r2SCAN+SOC gives AgCu<sub>2</sub>In (space group No. 216) a DOS near E<sub>F</sub> (about ±0.2 eV) of 0.256 states/eV per atom and an avg. Fermi velocity v<sub>F</sub> of 13.34 10⁵ m/s.
DFT-LDA gives IrCu<sub>6</sub>Al (space group No. 166) (-2% biaxial strain in the (0001) plane) a mean atomic volume of 11.5 Å^3/atom.
r2SCAN+D4 gives 2H-SiC (space group P63mc) (remark: doubtful: it includes the strain energy of another functional's geometry) a ΔE (vs. P3m1 phase) of 4.20 meV atom⁻¹.
GW (G0W0@PBEsol) gives NiAs-type MgTe (space group P63/mmc) a calculated energy gap of 1.45 eV. Experimentally, MgTe (zincblende, F-43m) has a band gap of 3.4 eV (direct, low temperature).
PBE+D3(BJ) gives Mg<sub>2</sub>AsI (space group No. 160) a lowest ω<sub>opt</sub>(Γ) (< 0 if imaginary) of 40.49 cm⁻¹.
DFT (PBE) predicts that ScInN2 (space group P3m1) has an electron effective mass of 0.20 m₀.
DFT (PBE) predicts that HfSnSi2O8 (space group P3) has a mass per unit volume of 3.281 g/cm3, a mean nearest-neighbour distance of 1.755 Å, a unit cell dimension a of 5.362 Å, a c-axis lattice parameter of 9.784 Å and an average Hf-site bond length (4 nearest neighbors) of 1.943 Å.
PET-OMat-S+D3(BJ) (machine-learned potential) gives ordered WS<sub>1.25</sub>Se<sub>0.75</sub> (space group No. 1) an E<sub>form</sub> of -0.80 eV atom⁻¹.
WC predicts that PbHfO<sub>3</sub> (space group No. 160) has a calculated energy gap of 2.93 eV. Experimentally, PbHfO3 (perovskite, Pbam) has a band gap of 3.4 eV (optical measurement).
PBE+U predicts that Cr<sub>8</sub>TlO<sub>13</sub> (space group No. 148) has a net spin moment of 1.04 μB per atom.
r2SCAN+rVV10 predicts that GeHfO<sub>4</sub> (space group No. 164) (P3m1 order with 25% unlike pairs) has a relative energy vs. P-6m2 ordering of 97.98 meV atom⁻¹.
PET-OMat-S (machine-learned potential) gives PbGe (space group No. 216) (on the lattice of PbSn) an arithmetic mean of the Voigt and Reuss shear moduli of 14.76 GPa, a polycrystalline Young's modulus (Hill) of 32.46 GPa, a C<sub>11</sub> of 27.65 GPa, a C<sub>12</sub> of 6.42 GPa and a C<sub>44</sub> of 18.42 GPa.